DFT results

| compound | symmetry | case | method | remark | result | expt. |
|---|---|---|---|---|---|---|
| CaHg2 | Imma | - | PBEsol | - | lowest optical phonon at the zone centre (negative if imaginary) 13.04 cm⁻¹ | - |
| Mg$_2$Y$_3$In | P-3m1, no. 164 | - | r²SCAN-L | - | density of states within about 0.2 eV of the Fermi level 0.872 states/eV per atom | - |
| V$_2$Ru$_3$ | I4/mmm, no. 139 | - | HISS | without LO-TO splitting | top optical phonon 390 cm⁻¹ | - |
| YPd$_2$Al$_3$ | P6/mmm, no. 191 | - | vdW-DF3-opt2 | - | volume 17 Å³ per atom | - |
| Li$_2$SnSe$_3$ | Imm2, no. 44 | - | SevenNet-0 (machine-learned potential) | - | energy of formation -0.8 eV per atom | - |
| RbSrCO$_3$F | P-6m2, no. 187 | (10-10) biaxial strain, ε = +1% | MS0 | - | volume 17 Å³ per atom | unstrained RbSrCO3F (P-6m2): volume = 16.65 Å³/atom (293 K, diffraction) |
| Tl$_2$SnMg$_2$Te$_4$ | C2/m, no. 12 | - | PBEsol | - | energy of formation -0.5 eV per atom | - |
| Li$_2$CdSnS$_4$ | I-42m, no. 121 | (001) biaxial strain, ε = -1.5% | r2SCAN | - | strain normal to the (001) plane 1.996 % | - |